crystal & space group & case & method & remark & result & measured \\
\hline
In$_8$Se & No. 139 & - & r2SCAN+rVV10 & - & E$_f$ -0.05 eV per atom & - \\
Ca$_2$GaSnN & No. 11 & - & DFT (r2SCAN) & - & E$_f$ -0.74 eV per atom & - \\
HfTaSe4 & C2/m & (100) surface & vdW-DF-cx & - & electron work function 5.01 eV & - \\
Sc$_4$Si$_2$N & No. 71 & - & DFT (r2SCAN) & - & magnetic moment 0.13 μB per atom & - \\
Gd2S3-type Y2O3 & Pnma & - & DFT (r2SCAN) & - & shear elastic modulus 74 GPa; elastic modulus (E) 193 GPa & Y2O3 (Ia-3): Young's modulus 176.2 GPa (polycrystal, 99.99% dense, ultrasonic pulse-echo); Y2O3 (cubic, Ia-3): shear modulus 65.5 GPa (polycrystal, 298 K, resonance) \\
DyTiO$_3$Cl & No. 12 & - & DFT (r2SCAN) & - & volumetric mass density 5.47 g cm⁻³; energy relative to competing phases -21 meV/atom & - \\
Ca$_2$Ni$_3$Si$_5$ & No. 72 & - & DFT (r2SCAN) & - & average volume per atom 15.1 Å³/atom & - \\
La$_8$MgGa$_7$O$_{24}$ & No. 2 & - & DFT (PBEsol) & - & incompressibility 161 GPa & - \\
Fe$_3$Zn & No. 221 & - & DFT (r2SCAN) & - & volumetric mass density 8.00 g cm⁻³; energy relative to competing phases 25 meV/atom; atomization energy per atom 3.85 eV per atom; electronic density of states at the Fermi level N(E$_F$) 0.67 per eV per atom & - \\
BiGa8V7O24 & P-3m1 & - & r2SCAN+U & the magnetic order is undecided & highest magnetic moment on any atom 1.62 Bohr magnetons; volume magnetization μ$_{0M}$ 0.38 T; E(lowest non-FM order) − E(FM) 0.0 meV per magnetic atom & - \\
MgVSi$_2$O$_6$ & No. 15 & - & hybrid DFT (HSE06) & - & calculated E$_{gap}$ 3.10 eV & - \\
Sc$_2$InS & No. 194 & - & DFT (r2SCAN) & - & E$_f$ -1.33 eV per atom & - \\
Y$_7$Ru$_2$Te$_2$ & No. 44 & - & DFT (r2SCAN) & - & E$_f$ -0.78 eV per atom & - \\
(11$\bar{2}$) CsDyW$_2$O$_8$ surface & No. 15 & - & r2SCAN+rVV10 & about 0.8 eV less on a face of like energy; 4f levels left out & electron affinity E$_{ea}$ calculated with a semilocal XC functional 2.97 eV; semilocal ionization energy 6.84 eV & - \\
TlLa5Se8 & I-4 & neutral La vacancy, La-rich & r2SCAN+rVV10 & - & formation energy 7.21 eV & - \\
Ge$_7$MoTe$_{16}$ & No. 5 & - & r2SCANh & - & average volume per atom 36.0 Å³/atom & - \\